Calculated properties

Crystal	Space group	Case	Functional	Result	measured
InScS3	P63/mmc	-	PBE	cell length a 4.156 angstrom; c 15.72 angstrom; theoretical density 3.615 g/cc; average nearest-neighbor distance ⟨dNN⟩ 2.554 angstrom; closest atom–atom distance 2.400 angstrom	-
perovskite YTiO3	Pnma	-	PBE	cell length a 5.701 angstrom; lattice parameter b 7.682 angstrom; c 5.332 angstrom; theoretical density 5.256 g/cc; average nearest-neighbor distance ⟨dNN⟩ 2.084 angstrom; closest atom–atom distance 2.044 angstrom	a = 5.672 Å (295 K, X-ray diffraction, on the paper's own axes)
PtHgPb4	No. 97	-	PBE	cell length a 7.567 angstrom; c 5.691 angstrom; theoretical density 12.48 g/cc; average nearest-neighbor distance ⟨dNN⟩ 3.071 angstrom; closest atom–atom distance 2.845 angstrom	-
In3PAs2	No. 20	-	PBEsol	cell length a 6.012 angstrom; lattice parameter b 18.00 angstrom; c 6.011 angstrom; theoretical density 5.363 g/cc; average nearest-neighbor distance ⟨dNN⟩ 2.577 angstrom; closest atom–atom distance 2.553 angstrom	-
In7GaN8	P3m1	-	PBEsol	cell length a 3.496 angstrom; c 22.70 angstrom	-
ScInN2	No. 123	-	PBEsol	cell length a 3.220 angstrom; c 4.607 angstrom; theoretical density 6.529 g/cc; average nearest-neighbor distance ⟨dNN⟩ 2.277 angstrom; closest atom–atom distance 2.277 angstrom	-
Zr2TiN3	No. 164	manganese-on-titanium substitution (Mn_Ti), substitution level 1/4	PBEsol	cell length a 3.162 angstrom; c 7.660 angstrom; average bond length at the dopant site (6 nearest neighbors) 2.218 angstrom; relative change in mean atomic volume 0.544 %	-
TaMo3S8	No. 187	rhenium-on-molybdenum substitution (Re_Mo) (site 1 of 2), substitution level 1/9	PBE+D3(BJ)	cell length a 3.188 angstrom; c 23.91 angstrom; average bond length at the dopant site (6 nearest neighbors) 2.388 angstrom; relative change in mean atomic volume -0.786 %	-
AgAl	No. 187	silicon-on-aluminum substitution (Si_Al), -0.8% equibiaxial strain parallel to (0001), Si doping level 5.56%	LDA	cell length a 2.874 angstrom; c 4.372 angstrom; average bond length at the dopant site (12 nearest neighbors) 2.811 angstrom; relative change in mean atomic volume 0.215 %	-
PdSeS	No. 19	-	PBEsol	cell length a 5.619 angstrom; lattice parameter b 5.719 angstrom; c 7.412 angstrom; theoretical density 6.064 g/cc; average nearest-neighbor distance ⟨dNN⟩ 2.280 angstrom; closest atom–atom distance 2.256 angstrom	-
rock-salt TlI	-	-	PBE	cell length a 7.122 angstrom; theoretical density 6.091 g/cc; average nearest-neighbor distance ⟨dNN⟩ 3.561 angstrom; closest atom–atom distance 3.561 angstrom	TlI (Cmcm): density 7.09 g/cm³ (288 to 298 K)
ζ′-Au5Sn	-	palladium-on-gold substitution (Pd_Au) (next to 10 Au and 2 Sn), 5% Pd substitution	r2SCAN	cell length a 5.111 angstrom; c 14.63 angstrom; average bond length at the dopant site (12 nearest neighbors) 2.932 angstrom; relative change in mean atomic volume -0.707 %	-
Ga6SeS5	-	2D slab	LDA	cell length a 3.590 angstrom; lattice parameter b 18.64 angstrom; thickness between the outermost atoms 4.733 angstrom	-
KAlGeO4	No. 159	-	PBEsol	cell length a 5.239 angstrom; c 9.059 angstrom	-
Pb	Im-3m	-	r2SCAN	cell length a 3.966 angstrom; theoretical density 11.03 g/cc; average nearest-neighbor distance ⟨dNN⟩ 3.435 angstrom; average nearest-neighbor distance around Pb (CN = 8) 3.435 angstrom	Pb (cubic close-packed, Fm-3m): density 11.3 g/cm³
C38-type MnAlGe	-	-	PBEsol	cell length a 3.847 angstrom; c 5.835 angstrom; theoretical density 5.944 g/cc; average nearest-neighbor distance ⟨dNN⟩ 2.507 angstrom; closest atom–atom distance 2.504 angstrom	a = 3.914 Å, density 5.65 g/cm³ (tetragonal)